Calculated properties

formula & space group & case & functional & result & expt. \\
\hline
BaSrZnSeO6 & F-43m & - & MACE-MPA-0+D3(BJ) (machine-learned potential) & formation energy -2.0 eV/atom & - \\
BaTiV2O8 & P-3m1 & - & DSH & theoretical smallest direct gap 5.174 eV & - \\
orthorhombic HfSiGe$_{2}$O$_{8}$ & Cmmm & - & PET-OMAD-S (machine-learned potential) & shear modulus (Hill average) 129.1 GPa; Young's modulus (Hill average) 326.7 GPa; Poisson's ratio (Hill average) 0.265; longitudinal speed of sound in a polycrystal 7.700 km/s; transverse speed of sound in a polycrystal 4.353 km/s; elastic Debye temperature 674.8 K & - \\
tetragonal LiIn$_{3}$Mn$_{4}$Sn$_{4}$ & I4mm & - & GGA-PBEsol & density of states within about 0.4 eV of the Fermi level 0.659 states/eV per atom; spin polarisation near the Fermi level -17.37 %; shear modulus (Hill average) 28.66 GPa; Young's modulus (Hill average) 71.81 GPa; highest zone-centre vibration of the computed cell 326.9 cm⁻¹; largest spin moment on one atom 3.009 μB & - \\
alpha-AgAlO$_{2}$ & - & at a pressure of 1.5 GPa & r²SCAN & lattice constant a 2.870 Å; lattice constant c 18.34 Å; density 6.352 g/cm³; mean distance to the nearest neighbour 1.960 Å; shortest distance from Al to its first shell of neighbours 1.912 Å; longest distance from Al to its first shell of neighbours 1.912 Å & AgAlO2 (3-layer polytype, R-3m) at ambient pressure: a = 2.89, c = 18.27 Å (powder) \\
monoclinic Ni$_{2}$Pt$_{2}$Al & C2/m & - & PBEsol+DMFT & largest lasting moment of a d shell in the paramagnet 0.229 μB; largest instantaneous moment of a d shell 1.026 μB; mass enhancement of the quasiparticles 1.612 & - \\
rhombohedral MgZrN$_{2}$ & R$\bar{3}$m & - & r²SCAN & lattice constant a 3.213 Å; lattice constant c 15.38 Å; density 5.198 g/cm³; mean distance to the nearest neighbour 2.239 Å & - \\
monoclinic PbGe$_{3}$O$_{8}$ & P2/m & - & GGA-PBEsol & electron effective mass 0.22 m_e & - \\
orthorhombic AgPdSn & Imm2 & - & GGA-PBEsol & volume 18 Å³/atom & - \\
trigonal Sn$_{2}$GeC$_{9}$ & P3m1 & - & r²SCAN & theoretical band gap 0.0 eV & - \\
tetragonal MgCd$_{4}$Te$_{5}$ & I$\bar{4}$m2 & (001) plane strained biaxially by -3% & r²SCAN & volume 34 Å³/atom & - \\
cubic MgY$_{2}$Al & Fm$\bar{3}$m & - & WC & volume 24 Å³/atom & - \\